When TaVB4 (space group Pmma) is calculated with DFT (PBEsol), the cell volume per atom is 8.4 A^3/atom.
When CuZn7 (space group #225) is calculated with r2SCAN meta-GGA, the cell volume per atom is 13.7 A^3/atom.
When Cd4SSe2Te (space group #115) (+0.5% uniaxial strain along [001]) is calculated with PET-OMAD-S+D3(BJ) (machine-learned potential), the cell volume per atom is 27.7 A^3/atom.
We ran HSE06 hybrid DFT on Ag2GeS3 (space group #36) (+0.8% biaxial strain in the (100) plane) and found that its cell volume per atom is 22.8 A^3/atom. Experiment gives unstrained Ag2GeS3 (Cmc21) a volume of 22.06 Å³/atom (diffraction).
When PbNi2Br6 (space group P-31m) is calculated with r²SCAN+rVV10, the cell volume per atom is 27.8 A^3/atom.
We ran r2SCAN meta-GGA on Ti3NbC2N2 (space group #160) (-4.5% uniaxial strain along [11-20]) and found that its cell volume per atom is 9.9 A^3/atom.
When TaNb2MoW12 (space group Fmmm) (at 4 GPa) is calculated with HSE06 hybrid DFT, the cell volume per atom is 15.9 A^3/atom.
We ran HSE06 hybrid DFT on HfPdCoGa (space group F-43m) and found that its cell volume per atom is 15.4 A^3/atom.
When molybdenum monocarbide (MoC) (space group #194) is calculated with HSE12s+SOC, the cell volume per atom is 10.2 A^3/atom.
We ran r2SCAN meta-GGA on Fe4CoSn2 (space group R-3m) (at 12 GPa) and found that its cell volume per atom is 13.1 A^3/atom.
We ran DFT (PBEsol) on Hf3PbC2 (space group #194) and found that its cell volume per atom is 15.7 A^3/atom.
We ran HSE06+D3(BJ) on benzene (C6H6) (space group #61) (+0.75% biaxial strain in the (010) plane) and found that its cell volume per atom is 9.6 A^3/atom. In experiments on unstrained C6H6 (Pbca), the volume is 10.30 Å³/atom (150 K, diffraction).
We ran PET-OMat-S (machine-learned potential) on NiAg2 (space group #12) (at 16 GPa) and found that its cell volume per atom is 13.8 A^3/atom.
We ran r2SCAN meta-GGA on NiCu5 (space group #65) (at 2.5 GPa) and found that its cell volume per atom is 11.1 A^3/atom.
We ran MS-B86bl on DyHgPb (space group #216) and found that its cell volume per atom is 29.5 A^3/atom.
We ran rVV10 on C2H6Mg (space group #14) and found that its cell volume per atom is 8.5 A^3/atom.
We ran r2SCAN meta-GGA on YFeGa (space group #129) and found that its cell volume per atom is 18.8 A^3/atom.
We ran HSE06 hybrid DFT on RhPt8 (space group #139) (+1.5% uniaxial strain along [001]) and found that its cell volume per atom is 15.0 A^3/atom.
When CrPd3 (space group I4/mmm) is calculated with r2SCAN meta-GGA, the cell volume per atom is 14.9 A^3/atom.
When TaNb10 (space group #12) (at 10 GPa) is calculated with PET-OMat-S (machine-learned potential), the cell volume per atom is 17.3 A^3/atom.
We ran DFT (PBEsol) on Nb8AlCr3Mo4 (space group Pm-3m) and found that its cell volume per atom is 15.7 A^3/atom.
We ran r2SCAN meta-GGA on SrAg2GeS2Se2 (space group P1) (-3% biaxial strain in the (010) plane) and found that its cell volume per atom is 23.9 A^3/atom.
We ran r²SCAN+rVV10 on IrRu6 (space group #166) and found that its cell volume per atom is 13.5 A^3/atom.
We ran AM05 on BaLa2Co (space group R-3m) and found that its cell volume per atom is 35.3 A^3/atom.
When LiEuBi (space group #194) is calculated with PET-OMat-S (machine-learned potential), the cell volume per atom is 28.1 A^3/atom.
When LaCoPb (space group #129) is calculated with TM (remark: doubtful), the cell volume per atom is 24.7 A^3/atom.
When NbRuFeIn (space group F-43m) (+1.5% biaxial strain in the (001) plane) is calculated with r2SCAN meta-GGA, the cell volume per atom is 15.4 A^3/atom.
We ran AM05 on BaSrAgBi (space group #216) and found that its cell volume per atom is 34.1 A^3/atom.
We ran r2SCAN meta-GGA on Hf2Pt3Ni3 (space group #47) and found that its cell volume per atom is 14.4 A^3/atom.
When brannerite-type zinc metavanadate (+1% uniaxial strain along [001]) is calculated with r2SCAN meta-GGA, the cell volume per atom is 11.0 A^3/atom. As measured, unstrained ZnV2O6 (C2) has a volume of 11.07 Å³/atom (diffraction).
We ran HSE06 hybrid DFT on ordered Ta0.5Nb0.5Pt2 (space group #164) and found that its cell volume per atom is 16.3 A^3/atom.
We ran DFT-LDA on W2FePt9 (space group #123) and found that its cell volume per atom is 14.6 A^3/atom.